First-principles data

Calculations on rhombohedral Au4Li (R-3m, No. 166) (-1.5% biaxial strain parallel to (0001)) with SevenNet-l3i5 (machine-learned potential) yield a V/N of 17.2 Å^3/atom.
With HSE06@PBE, we obtain for a free-standing 2D crystal of CdBr2 (cell parameters taken from CdCl2) an ionization potential (IP) of 7.84 eV.
With SevenNet-0 (machine-learned potential), we obtain for orthorhombic Ba2ScTaO6 (Amm2, No. 38) a Hill-averaged shear modulus GH of 69.41 GPa, a Hill-averaged Young's modulus of 173.3 GPa, a ν (Hill average) of 0.248, an aggregate compressional wave velocity VP of 5.513 km s⁻¹, a transverse wave speed cT in a polycrystalline solid of 3.189 km s⁻¹ and a Debye temperature (elastic) of 432.0 K.
With GGA-PBEsol, we obtain for triclinic Hf2ZrSi3N8 (P1, No. 1) a hole effective mass (harmonic mean over directions) of 1.536 m_0.
Calculations on CsLiPb2Cl6 (P4/mmm) with HSE06@PBE yield a calculated VBM–CBM gap of 2.24 eV.
Calculations on monoclinic ordered Ge0.75Si0.25 (C2/m, No. 12) with GFN1-xTB (tight binding) yield a V/N of 23.7 Å^3/atom.
With GGA-PBE, we obtain for TiMoAl2 (P3m1) a DOS within ~0.4 eV of EF of 0.919 states/eV per atom.
Calculations on tetragonal FeNiO2 (P4/mmm, No. 123) (-1.5% biaxial strain parallel to (001)) with GGA-PBEsol yield a total magnetic moment per atom of 1.39 μ_B/atom.
Calculations on tetragonal Cs2CuInBr6 (I4/mmm, No. 139) (-0.75% biaxial strain parallel to (110)) with PBE+D3 (remark: doubtful) yield a hole effective mass (harmonic mean over directions) of 0.975 m_0.
Calculations on orthorhombic ordered Mg0.5Zn0.5O (Pmmn, No. 59) with MACE-MPA-0 (machine-learned potential) yield a V/N of 9.9 Å^3/atom.
Calculations on tetragonal SrZnOsO4 (I4mm, No. 107) with r²SCAN yield a formation enthalpy of -1.50 eV/atom.
With LDA, we obtain for MnO2 (Pnnm) (remark: not the ground state; doubtful: it includes the strain energy of another functional's geometry) a ΔE relative to Pnma of -23.56 meV per atom.
With GGA-PBE, we obtain for TaNbW2 (P2/m) (+1.5% uniaxial strain along [010]) a maximum distance from Ta to its first-shell neighbors of 2.826 angstrom and an average Poisson strain of -0.570 %.
Calculations on AlN (+1.5% shear, axes [0001] and [1-100]) with AM05 yield a ΔE vs. the undeformed cell of 0.829 meV per atom and a shearing stress (τ) of 1.693 GPa.
With GGA-PBE, we obtain for tetragonal Sc3V3Tl2C2 (P-4m2, No. 115) (-1% biaxial strain parallel to (110)) a DOS within ~0.2 eV of EF of 0.557 states/eV per atom, a spin polarisation in the vicinity of the Fermi level of -13.08 %, a maximum atom-resolved spin moment of 1.048 Bohr magnetons, a ΔE vs. the undeformed cell of 2.716 meV per atom and an average in-plane normal stress (+ tensile, − compressive) of -2.567 GPa.
With HSEsol, we obtain for tetragonal HfO2 (P4_2/mnm, No. 136) (cell parameters taken from TiO2) a calculated VBM–CBM gap of 5.87 eV. When unstrained HfO2 (P21/c) is measured, the band gap is 5.9 eV.
Calculations on monoclinic ordered Sn0.5Ge0.5Se (Pm, No. 6) with LDA yield a minimum optical phonon frequency ω_min at the Γ point (imaginary modes negative) of 55.27 1/cm.
With GGA-PBE, we obtain for tetragonal CaCdF4 (P4/mmm, No. 123) a hole effective mass (harmonic mean over directions) of 2.029 m_0.
With GGA-PBEsol, we obtain for OsRu3As8 (C2/m) (remark: without LO-TO splitting) an ω_max(Γ) of 310 1/cm.
Calculations on hexagonal Ni2PI (P-6m2, No. 187) with GGA-PBE yield a V/N of 17.1 Å^3/atom.
Calculations on In3Ga3B2N8 (P3m1) with MACE-MPA-0 (machine-learned potential) yield a minimum optical phonon frequency ω_min at the Γ point (imaginary modes negative) of -134.4 1/cm.
Calculations on ZrNbN2 (I41/amd) with PET-OMAD-S (machine-learned potential) yield a minimum optical phonon frequency ω_min at the Γ point (imaginary modes negative) of -145.4 1/cm.
Calculations on monoclinic SnZnS2 (Pm, No. 6) (-4.5% biaxial strain parallel to (010)) with rev-vdW-DF2 yield a ΔE vs. the undeformed cell of 17.41 meV per atom and an average in-plane normal stress (+ tensile, − compressive) of -2.561 GPa.
With GGA-PBE, we obtain for cubic YZn (Pm-3m, No. 221) (cell parameters taken from LaZn) (remark: doubtful) a mean Fermi speed of 3.207 10⁵ m/s.